Compound & Symmetry & Case & Method & Remark & Highest phonon wavenumber at q = 0 (without LO–TO splitting) [cm^-1] & experiment \\
\hline
perovskite NaMgF$_{3}$ & Pnma, orthorhombic & - & PBEsol & without LO-TO splitting & 485 & - \\
ordered Mg$_{0.5}$Cd$_{0.5}$SnO$_{3}$ & Pmn2$_{1}$, orthorhombic & - & MACE-MPA-0 (machine-learned potential) & without LO-TO splitting & 694 & - \\
ordered Mg$_{0.25}$Cd$_{0.75}$Se$_{0.5}$Te$_{0.5}$ & P3m1, trigonal & - & PBE & without LO-TO splitting & 241 & - \\
PbGe$_{5}$ & I$\bar{4}$m2, tetragonal & - & PET-MAD-S 1.6 (machine-learned potential) & without LO-TO splitting & 264 & - \\
ZnSn$_{3}$O$_{4}$ & I4mm, tetragonal & uniaxial [001] strain of +2%, laterally clamped & PBE+D3(BJ) & without LO-TO splitting & 552 & - \\
L10 PdZn & P4/mmm & +2% uniaxial strain along [100] & r2SCAN & without LO-TO splitting & 201 & - \\
cubic perovskite CaNbO$_{3}$ & Pm$\bar{3}$m, cubic & - & PBE & without LO-TO splitting & 631 & - \\
SiC & R$\bar{3}$m, rhombohedral & - & PET-OMat-S (machine-learned potential) & without LO-TO splitting & 952 & SiC (3-layer polytype, F-43m): highest zone-centre phonon 795 cm⁻¹ (Raman) \\
CoNiGeSi & P4mm, tetragonal & - & SevenNet-0 (machine-learned potential) & without LO-TO splitting & 390 & - \\
rocksalt ScN & - & - & PBEsol & without LO-TO splitting & 305 & ScN (Fm-3m): highest zone-centre phonon 340.7 cm⁻¹ (film, spectroscopic ellipsometry) \\
ordered CeSn$_{0.5}$Si$_{0.5}$O$_{4}$ & I$\bar{4}$m2, tetragonal & biaxially strained by +2% in the (110) plane, cell otherwise fixed & SevenNet-0 (machine-learned potential) & without LO-TO splitting & 782 & - \\
Zr2Ni & I4/mcm & - & PET-OMAD-S (machine-learned potential) & without LO-TO splitting & 228 & - \\
Li$_{2}$ScInO$_{4}$ & I$\bar{4}$m2, tetragonal & - & SevenNet-l3i5 (machine-learned potential) & without LO-TO splitting & 536 & - \\
ordered AlSe$_{0.25}$S$_{0.75}$ & Pm, monoclinic & - & PBEsol & without LO-TO splitting & 482 & - \\
cubic VC & - & biaxially strained by +1.6% in the (001) plane, cell otherwise fixed & PET-MAD-S 1.6 (machine-learned potential) & without LO-TO splitting & 493 & - \\
Pd3In3Sn2 & R3m & - & PET-OMat-S (machine-learned potential) & without LO-TO splitting & 162 & - \\
rocksalt InN & - & at the lattice parameters of HfN & PBE & without LO-TO splitting & 348 & InN (F-43m): highest zone-centre phonon 457 cm⁻¹ (film, Raman scattering) \\
WTe2 & - & sheet & PET-OMat-S (machine-learned potential) & without LO-TO splitting & 242 & - \\
InNbO4 & Cmmm & - & PBE & without LO-TO splitting & 756 & InNbO4 (P2/c): highest zone-centre phonon 817 cm⁻¹ (powder, Raman spectroscopy) \\
B$_{3}$InP$_{4}$ & P$\bar{4}$m2, tetragonal & - & PBEsol & without LO-TO splitting & 728 & - \\
ZrS$_{2}$ & - & two-dimensional crystal, uniaxially strained in-plane by +4.8%, normal to a shortest lattice vector & MACE-MPA-0 (machine-learned potential) & without LO-TO splitting & 301 & - \\
SnS2 & - & sheet & PET-OMat-S (machine-learned potential) & without LO-TO splitting & 349 & - \\
PbSnS$_{2}$ & R$\bar{3}$m, rhombohedral & - & PET-OMat-S (machine-learned potential) & without LO-TO splitting & 220 & - \\
InGaS$_{3}$ & R32, rhombohedral & - & MACE-MPA-0 (machine-learned potential) & without LO-TO splitting & 322 & - \\
BiPb$_{2}$TaO$_{6}$ & Fm$\bar{3}$m, cubic & - & SevenNet-0 (machine-learned potential) & without LO-TO splitting & 774 & - \\
NbZr$_{3}$Si$_{4}$ & Pmmm, orthorhombic & - & PET-OMat-S (machine-learned potential) & without LO-TO splitting & 365 & - \\
TaNb$_{5}$As$_{3}$P$_{3}$ & Cm, monoclinic & - & PET-OMat-S (machine-learned potential) & without LO-TO splitting & 384 & - \\
PTaO$_{4}$ & Cmmm, orthorhombic & +2% [010] uniaxial strain & PBEsol & without LO-TO splitting & 782 & - \\
rock-salt CsF & Fm-3m & +1% biaxial strain in the (001) plane & MACE-MPA-0 (machine-learned potential) & without LO-TO splitting & 112 & CsF (Fm-3m): highest zone-centre phonon 127 cm⁻¹ (film, far-infrared transmission) \\
InAl$_{2}$Sb$_{3}$ & I$\bar{4}$m2, tetragonal & at the lattice parameters of GaAl$_{2}$Sb$_{3}$ & r2SCAN & without LO-TO splitting & 350 & - \\
LuKTe2 & I4/mcm & - & SevenNet-0 (machine-learned potential) & without LO-TO splitting & 154 & - \\
Cd7HgTe8 & Cm & - & SevenNet-0 (machine-learned potential) & without LO-TO splitting & 138 & - \\